formula  space group  system  functional  remark  result  observed
niobium tungsten titanium carbide NbW3Ti2C3  P3m1, no. 156  lattice fixed to that of NbW3Mo2C3  r2SCAN-L  -  theoretical band gap 0.00 eV  -
Mg2Cd3S4Se  Imm2, no. 44  -  BLYP  -  volume 27.0 Å³ per atom  -
LaScO2  R-3m  at 12 GPa  SevenNet-0 (machine-learned potential)  without LO-TO splitting  top optical phonon 680 cm⁻¹  -
Sc2SiO5 (scandium oxyorthosilicate)  Cmc21, no. 36  -  DFT (LDA)  doubtful: it includes the strain energy of another functional's geometry  energy of formation -3.60 eV per atom  -
lithium barium zirconium sulfide Li2Ba2ZrS5  C2/m, no. 12  -  evGW0@r2SCAN  -  theoretical smallest direct gap 2.835 eV  -
zinc hafnium nitride ZnHfN2  P3m1, no. 156  pressure: 20 GPa  G0W0+BSE  -  refractive index at 589 nm with excitons 2.860  -
NbCdGa2 intermetallic  P4/mmm, no. 123  -  PET-OMat-S (machine-learned potential)  -  lowest optical phonon at the zone centre (negative if imaginary) 101.8 cm⁻¹  -
vanadium zinc antimonide V6ZnSb  Pm-3, no. 200  -  HSEsol+SOC  -  volume 13.6 Å³ per atom  -
TiW6 intermetallic  R-3m, no. 166  -  DFT (PBEsol)  -  theoretical band gap 0.00 eV  -
TiTaCo2Si2  Amm2  -3.6% biaxial strain in the (010) plane  DFT (r2SCAN)  -  volume 12.8 Å³ per atom  -
tetragonal scheelite BiVO4  I41/a  -1% biaxial strain in the (001) plane  hybrid DFT (HSE06)  -  theoretical smallest direct gap 3.353 eV  -
beryllium gallium aluminum telluride BeGaAlTe4  I-4, no. 82  +1.6% equibiaxial strain in (001), other strain components zero  DFT (PBEsol)  without LO-TO splitting  top optical phonon 448 cm⁻¹  -
V2In intermetallic  I4/mmm, no. 139  -  AM05  -  density of states within about 0.2 eV of the Fermi level 0.721 states/eV per atom; mean Fermi velocity 3.407 10⁵ m/s  -
BaCaAs2  P-6m2  +2% uniaxial strain along [1-100]  hybrid DFT (HSE06)  -  theoretical smallest direct gap 1.128 eV; energy relative to the unstrained cell 2.396 meV/atom; uniaxial stress, positive in tension 1.230 GPa  -
WGe2 (tungsten digermanide)  I4/mmm, no. 139  -  DFT (PBEsol)  -  energy of formation -0.03 eV per atom  -
TaHfWMo intermetallic  F-43m, no. 216  -  DFT (PBEsol)  -  density of states within about 0.2 eV of the Fermi level 1.119 states/eV per atom; mean Fermi velocity 5.655 10⁵ m/s; shear modulus (Hill average) 65.21 GPa; Young's modulus (Hill average) 177.8 GPa; elastic constant C11 311.5 GPa; elastic constant C12 170.0 GPa  -
AlBP2  Cm  -  DFT (r2SCAN)  -  bulk modulus 115 GPa  -
magnesium zinc cadmium selenide Mg2ZnCdSe4  Cm, no. 8  ε_biax = +1% in the (010) plane  DFT (PBEsol)  -  theoretical smallest direct gap 1.415 eV  -
In7P2As2Sb3  R3m  -1.2% uniaxial strain along [0001]  PET-OMat-S (machine-learned potential)  without LO-TO splitting  top optical phonon 290 cm⁻¹  -
Ti3Cu2 intermetallic  I4/mmm, no. 139  -  hybrid DFT (HSE06)  -  energy of formation -0.04 eV per atom  -
PtB (platinum monoboride)  C2/m, no. 12  -  hybrid DFT (HSE06)  -  density of states within about 0.4 eV of the Fermi level 0.193 states/eV per atom  -
calcium manganese germanide CaMn2Ge2  Fmmm, no. 69  -  DFT (r2SCAN)  -  volume 19.3 Å³ per atom  CaMn2Ge2 (I4/mmm): volume 18.92 Å³/atom (diffraction)
beryllium cadmium telluride Be4CdTe5  I-4m2, no. 119  -  DFT (LDA)  -  mean electron mass 0.36 electron masses  -
La2In2O2Se3S  Pmc21, no. 26  -  DFT (PBEsol)  -  mean electron mass 0.30 electron masses  -
gallium aluminum nitride GaAlN2  P-4m2, no. 115  pressure: 7.5 GPa  DFT (r2SCAN)  without LO-TO splitting  top optical phonon 821 cm⁻¹  -
potassium sodium selenide KNaSe  P4/nmm, no. 129  -  DFT (PBEsol)  -  bulk modulus 22 GPa  -
HfIn2 intermetallic  P4/mmm, no. 123  -  DFT (PBEsol)  -  energy of formation -0.13 eV per atom  -
niobium iridium silicide NbIrSi  F-43m, no. 216  -  PET-MAD-S 1.6 (machine-learned potential)  -  energy of formation -0.77 eV per atom  -
Li2V2SeS5  P1  -  DFT (PBEsol)  doubtful: it relaxed to a cell whose proportions differ from the given one's by over 8%  mean electron mass 1.44 electron masses  -
sodium lithium titanium sulfide NaLi3TiS4  P-43m, no. 215  -  TASK  -  mean electron mass 2.65 electron masses  -
Sc3NiZn2 intermetallic  P4/mmm, no. 123  -  DFT (LDA)  -  volume 16.4 Å³ per atom  -
Y4Zr3ScP4  C2/m  -  DFT (PBEsol)  -  longitudinal speed of sound in a polycrystal 5.838 km/s; transverse speed of sound in a polycrystal 3.374 km/s; elastic Debye temperature 410.2 K  -